Simulation summary

compound  space group  system  functional  remark  result  observed
Rb4ZrSe4  P-43m  +2% biaxial strain in the (110) plane  PBEsol  -  electron effective mass 0.44 m₀  -
diamond cubic Si  -  -  GW (G₀W₀@PBE)  -  computed minimum direct band gap 3.189 eV  smallest direct gap 3.4 eV (300 K)
Ag2CuSn  No. 31  at 12 GPa  PBE+SOC  -  average DOS within approximately ±0.2 eV of the Fermi level 0.232 states/eV per atom  -
InH3O3  P63/m  -  PBEsol  -  crystal density 4.317 g/cm³; mean NN distance 1.162 angstrom; lattice constant a 6.931 angstrom; cell length c 3.066 angstrom; ⟨d⟩ from the In site to its 12 NNs 2.407 angstrom  InH3O3 (Im-3): density 4.4 g/cm³
BeHgF3  Pm-3m  -  PBEsol  -  V/N 10.5 Å^3/atom  -
ordered Sn0.25Si0.75C  No. 38  under uniaxial strain of +1.6% in the [100] direction  GFN1-xTB (tight binding)  -  computed minimum direct band gap 1.868 eV  -
ZnSnBr6  -  freestanding sheet, +2% equibiaxial in-plane strain  PBEsol  -  ionization energy 7.17 eV  -
WAl4  I4/m  +1.2% biaxial strain in the (100) plane  PBE  doubtful: the cells may differ in a second way, such as a distortion that only some of them made, so their differences needn't come from the stated change  crystal density 6.264 g/cm³; mean NN distance 2.676 angstrom; smallest first-neighbour distance of aluminum 2.633 angstrom; longest center-to-vertex distance in the Al coordination polyhedron 3.076 angstrom; εzz (z normal to the (100) plane) -2.340 %  unstrained WAl4 (Cm): density 6.04 g/cm³ (X-ray)
Ca2Mn2N  No. 123  (001) biaxial strain, ε = +0.5%  PBE  doubtful: differences from other cells or methods may come from unequal k-meshes, smearings or other settings  largest on-site spin moment 3.246 Bohr magnetons  -
ordered GeZr0.5Hf0.5O3  No. 123  -  PBE  without LO-TO splitting  top zone-centre optical mode 838 cm-1  -
LiCoF4  No. 14  under uniaxial strain of +2% in the [100] direction  PBE  not the ground state  V/N 11.3 Å^3/atom  unstrained LiCoF4 (P21/c): volume 10.61 Å³/atom (diffraction)
GePb2O6  No. 21  -  PBE  -  electron effective mass 0.34 m₀  -